DFT results

Formula	Symmetry	System	Method	Remark	Result	measured
GeO2	Pa-3	-	DFT-r2SCAN	-	Poisson's ratio (Hill) 0.247; v_L (polycrystal) 8.705 km s⁻¹; transverse elastic wave velocity in the polycrystal 5.044 km s⁻¹; Debye temperature from elastic constants 813.0 K	GeO2 (amorphous): Poisson's ratio = 0.21, Debye temperature = 309 K (low-temperature limit); GeO2 (rutile, P42/mnm): longitudinal speed of sound = 8.56 km/s (298 K), transverse speed of sound = 4.9 km/s (298 K)
Ti3NbCoAl5	P4mm, no. 99	-	DFT-PBEsol	-	mean atomic volume 15.0 Å^3/atom	-
La5BiSe4	I4/m, no. 87	-	DFT-HSE06	-	average DOS within approximately ±0.2 eV of the Fermi level 0.417 states/eV per atom	-
ordered Sn0.5Ge0.5Se2	P-42c, no. 112	-	DFT-PBEsol	-	absorption edge at α = 10 μm⁻¹ 1.912 eV; optical reflectivity at a wavelength of 589 nm 33.58 %; refractive index at 589 nm 3.624; extinction coefficient κ (λ = 589 nm) 0.667; refractive index at 193 nm 1.623; extinction coefficient κ (λ = 193 nm) 1.913	-
PuAl2	Fd-3m, no. 227	-	DFT-HSE06	not the ground state	mean atomic volume 20.0 Å^3/atom	-
rhombohedral BiAlO3	R3c	-	DFT-r2SCAN	-	mean atomic volume 11.1 Å^3/atom	-
Ti4InCN2	P-6m2, no. 187	on the lattice of Ti4AlCN2	AM05	-	average DOS within approximately ±0.2 eV of the Fermi level 0.449 states/eV per atom	-
ordered ZrVSi0.25Ge0.75	Pm, no. 6	-	PET-OMAD-S (machine-learned potential)	-	G_Hill 81.20 GPa; modulus of elasticity (Hill average) 205.4 GPa; Poisson's ratio (Hill) 0.265; v_L (polycrystal) 6.058 km s⁻¹; transverse elastic wave velocity in the polycrystal 3.426 km s⁻¹; Debye temperature from elastic constants 447.4 K	-
Mn3Sn	Pm-3n, no. 223	on the lattice of V3Sn	r²SCAN+rVV10	-	magnetic moment per atom 2.68 μB per atom	-
PtNiAl2	P4/mmm	-	DFT-r2SCAN	-	average DOS within approximately ±0.2 eV of the Fermi level 0.365 states/eV per atom; mean carrier speed at the Fermi energy 7.873 10⁵ m/s; G_Hill 49.34 GPa; modulus of elasticity (Hill average) 136.2 GPa; relative energy vs. the Fm-3m polymorph 26.06 meV atom⁻¹; Poisson's ratio (Hill) 0.380	-
Pt8Cu	I4/mmm	on the lattice of Rh8Cu	DFT-PBEsol	-	compression modulus 442 GPa	-
V2Cr2Al5	Immm, no. 71	+2% biaxial strain in the (001) plane, other dimensions held	DFT-PBEsol	-	average DOS within approximately ±0.2 eV of the Fermi level 0.766 states/eV per atom; spin polarisation near the Fermi level -4.79 %; largest atomic spin magnetic moment 1.322 μ_B; total energy per atom referenced to zero strain 10.03 meV atom⁻¹; mean in-plane stress σ_∥ (positive = tensile) 5.607 GPa	-
CoNi5Cu4	P4/mmm, no. 123	-2.4% uniaxial strain along [100]	vdW-DF-C09	doubtful: the average over energy may be far from the value at the Fermi level itself, and can even change the other way	average DOS within approximately ±0.2 eV of the Fermi level 1.084 states/eV per atom	-
Ag2Sn3	P6_3/mmc, no. 194	-	DFT (LDA)	doubtful: it includes the strain energy of another functional's geometry	formation energy from the elements 0.04 eV per atom	-
KBiCl6	R-3m	-	DFT-PBEsol	doubtful	directionally averaged hole effective mass (harmonic mean) 1.665 m0	-
TiNbMo5	Fmm2, no. 42	-	DFT-HSE06	-	calculated band-gap energy 0.00 eV	-
CaIn2Pb	P4/mmm, no. 123	-	PET-MAD-S 1.6 (machine-learned potential)	without LO-TO splitting	maximum zone-center phonon frequency (no LO-TO splitting) 174 1/cm	-
Sc5Co	C2/m	+0.5% biaxial strain in the (001) plane	DFT-r2SCAN	-	mean atomic volume 21.7 Å^3/atom	-
ordered Hf1.5Zr0.5OTe	P3m1, no. 156	-	DFT-PBEsol	-	C33 251.6 GPa; C44 51.71 GPa; Poisson's ratio (Hill) 0.327; v_L (polycrystal) 4.270 km s⁻¹; transverse elastic wave velocity in the polycrystal 2.163 km s⁻¹; Debye temperature from elastic constants 280.1 K	-
ordered Ba0.5Sr0.5MgSi	P4mm, no. 99	-2.4% uniaxial strain along [100]	BEEF-vdW	-	mean atomic volume 26.9 Å^3/atom	-
ordered Sr0.25Ba0.75Au	P3m1, no. 156	on the lattice of SrCa3Au4	MS-PBEl	-	average DOS within approximately ±0.2 eV of the Fermi level 0.659 states/eV per atom	-
C10H2I2O2S2	C2/c, no. 15	-	rVV10	-	formation energy from the elements -0.11 eV per atom	-
Sr2Co2CuO5	Amm2, no. 38	-	PET-OMat-S (machine-learned potential)	-	mean atomic volume 13.8 Å^3/atom	-
LaNi3PtIn6	Amm2, no. 38	-	DFT-HSE06	-	calculated band-gap energy 0.00 eV	-
Hf4Ni3Au	Pm, no. 6	-	HISS	-	mean atomic volume 17.0 Å^3/atom	-
PtCo3Al4	Im-3m, no. 229	-	DFT-PBEsol	-	C44 136.7 GPa; largest atomic spin magnetic moment 0.457 μ_B; Poisson's ratio (Hill) 0.316; v_L (polycrystal) 6.016 km s⁻¹; transverse elastic wave velocity in the polycrystal 3.122 km s⁻¹; Debye temperature from elastic constants 452.4 K	-
Pd2Cu7Sn3	Imm2	-	DFT-PBEsol	-	calculated band-gap energy 0.00 eV	-
CrPd9Ag2	P4/mmm	spins ferromagnetic	vdW-DF-cx	-	calculated band-gap energy 0.00 eV	-
tin telluride (SnTe)	P6_3/mmc, no. 194	-	DFT-PBEsol	-	mean atomic volume 31.5 Å^3/atom	SnTe (Fm-3m): volume = 31.55 Å³/atom (diffraction)
alpha-GaAgO2	R-3m, no. 166	-	DFT-r2SCAN	-	compression modulus 161 GPa	bulk modulus = 169 GPa (3-layer polytype, powder, synchrotron XRD to 9.7 GPa)
CuIn2S4	P6_3mc, no. 186	-	r²SCAN+rVV10	doubtful: it includes the strain energy of another functional's geometry	formation energy from the elements -0.57 eV per atom	-
Al13P2	R-3m, no. 166	-	PET-MAD-S 1.6 (machine-learned potential)	-	formation energy from the elements 0.13 eV per atom	-